Simulation summary

ZrTiTe4 (space group P2/m), -1% uniaxial strain along [001]; r²SCAN+D3(BJ); volume per atom: 28.6 Å³ per atom
CoWP2 (space group P63/mmc); GGA-PBEsol; volume per atom: 12.9 Å³ per atom
Ta4Ru5Al (space group P4/mmm); BEEF-vdW; volume per atom: 15.6 Å³ per atom
In2ZnSiO4 (space group C2/m), +1.5% biaxial strain in the (001) plane; r²SCAN; volume per atom: 12.3 Å³ per atom
HgScAu (space group P-62m); SG4; volume per atom: 19.6 Å³ per atom
C6H14Cl4CoAs2 (space group P21/c); HSE06+D3; volume per atom: 12.1 Å³ per atom
Ge2Bi2S2Te3 (space group R3m), -1.6% biaxial strain in the (0001) plane; rev-vdW-DF2; volume per atom: 28.2 Å³ per atom
ScPt5Sb (space group P4/mmm); r²SCAN; volume per atom: 17.3 Å³ per atom
Ba2SrAlO (space group P4/mmm); LAK; volume per atom: 32.0 Å³ per atom
LiNbWO6 (space group P-421m); GGA-PBEsol; volume per atom: 11.3 Å³ per atom; vs lab value: volume 11.29 Å³/atom (diffraction)
CrTi3P4 (space group P2/m); GGA-PBEsol (remark: not the ground state); volume per atom: 14.6 Å³ per atom
Sc4CSeS2 (space group Cmme); r²SCAN; volume per atom: 17.4 Å³ per atom
Zr4Ir2Co (space group R-3m), at 16 GPa; CHGNet 0.3.0 (machine-learned potential); volume per atom: 17.7 Å³ per atom
P (space group Pm-3m), at 2.5 GPa; rVV10; volume per atom: 14.9 Å³ per atom; vs lab value: P (Cmce) at ambient pressure: volume 19.03 Å³/atom (293 K, diffraction)
Cr3Fe7Ni2Pd2 (space group P4mm); SevenNet-0 (machine-learned potential); volume per atom: 12.0 Å³ per atom
wurtzite mercury selenide; vdW-DF3-opt1; volume per atom: 29.4 Å³ per atom; vs lab value: HgSe (F-43m): volume 28.15 Å³/atom (diffraction)
MgMnFe2N (space group P4/mmm); LAK (remark: doubtful: it relaxed to a cell whose proportions differ from the given one's by over 8%); volume per atom: 12.6 Å³ per atom
Cd4Hg2S5Se (space group P3m1); Stillinger-Weber (force field); volume per atom: 25.4 Å³ per atom
Sb2AsTe (space group R-3m); TM; volume per atom: 26.5 Å³ per atom
Rh3Co13 (space group Cmm2); SevenNet-0 (machine-learned potential); volume per atom: 11.4 Å³ per atom
layered lithium chromium oxide (space group R-3m), +0.8% uniaxial strain along [0001]; r²SCAN (remark: not the ground state); volume per atom: 8.8 Å³ per atom; vs lab value: unstrained LiCrO2 (R-3m): volume 8.76 Å³/atom (diffraction)
Hf3GeO (space group Cmcm), -1.2% uniaxial strain along [100]; PET-OMAD-S (machine-learned potential); volume per atom: 15.7 Å³ per atom
Cs2Cu2HfSe4 (space group C2); GGA-PBEsol (remark: doubtful: it relaxed to a cell whose proportions differ from the given one's by over 8%); volume per atom: 27.4 Å³ per atom
Sr4Al5Cd (space group Amm2); GGA-PBEsol; volume per atom: 28.4 Å³ per atom